Within M08-SO, NaAu3TiS4 (space group P-43m) is found to have a calculated band gap Eg of 3.23 eV. K2Cd2SSe2 (space group C2/m) was studied in DFT (PBEsol), where its me* equals 0.19 m₀. Within r²SCAN+rVV10, TiAgZnGa (space group Pmmm) is found to have a DOS within ~0.2 eV of EF of 0.554 states/eV per atom and a Fermi velocity averaged over the Fermi surface of 4.405 10⁵ m/s. Ta3Ru (space group Pm-3n) was studied in HSEsol+SOC, where its calculated band gap Eg equals 0.00 eV. Within DFT (PBEsol), In4AlN4Sb (space group R3m) (remark: without LO-TO splitting) is found to have a highest-frequency Γ mode without LO–TO splitting of 736 1/cm. Within mBEEF, MgGeO3 (space group Cmcm) (using the MgSiO3 cell parameters) is found to have a calculated band gap Eg of 4.89 eV. In experiments on unstrained MgGeO3 (Pbca), the optical gap is 5.68 eV (polycrystal, 295 K, diffuse reflectance). SrSc2Se4 (space group Fd-3m) was studied in PET-OMAD-S (machine-learned potential), where its formation energy from the elements equals -1.70 eV atom⁻¹. Within DFT (PBEsol), CaGa2 (space group P63/mmc) is found to have a ρλ along the c-axis of 94.75 10⁻¹⁶ Ω m². AuBiOTe (space group Cmme) was studied in HSE06 hybrid DFT, where its atomic volume equals 21.7 Å^3/atom. Within PET-OMat-S (machine-learned potential), K4SSe (space group P4/mmm) is found to have a lowest zone-centre optic mode frequency (negative when imaginary) of 75.23 1/cm, a mean κ_lat (T = 300 K) of 1.794 W/(m·K), a κL perpendicular to c at 300 K of 1.929 W/(m·K), a lattice thermal conductivity κL along c at 300 K of 1.522 W/(m·K) and an average κL at 300 K (isotopically pure) of 1.805 W/(m·K). Within HSE06 hybrid DFT, Ba2RuZnO6 (space group Fm-3m) (ε_[111] = +2%, uniaxial) (remark: not the ground state; doubtful: the run may have ended in a false, metastable or unconverged electronic or spin state) is found to have a DOS within ~0.2 eV of EF of 0.309 states/eV per atom and an E(ε) − E(0) of -2.748 meV/atom. Within HSE06 hybrid DFT, MgHg6Te7 (space group R3m) (ε_[0001] = +0.8%, uniaxial) is found to have a calculated band gap Eg of 0.16 eV. Within HSE06 hybrid DFT, MgGePAs (space group R3m) (remark: doubtful: it includes the strain energy of another functional's geometry) is found to have a formation energy from the elements of -0.28 eV atom⁻¹. Nb2C (space group P-3m1) was studied in HISS, where its atomic volume equals 13.8 Å^3/atom. Within DFT-LDA, Al4AsSb3 (space group P-4m2) is found to have a harmonic mean of the directional hole effective masses of 0.191 m₀. Within N12, BiSbO4 (space group I41/a) is found to have a harmonic mean of the directional hole effective masses of 1.513 m₀. Bi3O4I (space group P4/mmm) was studied in r²SCAN+D4, where its me* equals 0.24 m₀. TiAgInSn (space group Pmmm) was studied in DFT (PBEsol), where its Voigt-Reuss-Hill Poisson ratio ν_VRH equals 0.337, its longitudinal acoustic velocity (polycrystalline average) equals 4.156 km s⁻¹, its isotropic aggregate VS equals 2.063 km s⁻¹ and its Debye temperature derived from elastic moduli equals 258.1 K. Cd4Hg2STe5 (space group P3m1) (+2% biaxial (0001) strain at constant perpendicular cell length) was studied in Stillinger-Weber (force field), where its lowest zone-centre optic mode frequency (negative when imaginary) equals 23.21 1/cm. Within MACE-MPA-0 (machine-learned potential), Cu3AsTe2Se2 (space group C2) (remark: without LO-TO splitting) is found to have a highest-frequency Γ mode without LO–TO splitting of 185 1/cm. BeCd2S3 (space group P3m1) was studied in r2SCAN meta-GGA (remark: without LO-TO splitting), where its highest-frequency Γ mode without LO–TO splitting equals 638 1/cm. Within DFT (PBEsol), V4SnN2O (space group P-6m2) is found to have a DOS within ~0.2 eV of EF of 0.938 states/eV per atom, an arithmetic mean of the Voigt and Reuss shear moduli of 42.78 GPa, a modulus of elasticity (Hill average) of 120.0 GPa, a C11 of 252.0 GPa, a C12 of 209.6 GPa and a C13 of 146.4 GPa. Within GW (G₀W₀@PBE), BeTe (space group P-3m1) is found to have a calculated minimum direct energy gap of 3.648 eV. When BeTe (F-43m) is measured, the smallest direct gap is 4.1 eV (298 K). RbNaPtF6 (space group P312) was studied in HSE06 hybrid DFT, where its atomic volume equals 18.9 Å^3/atom.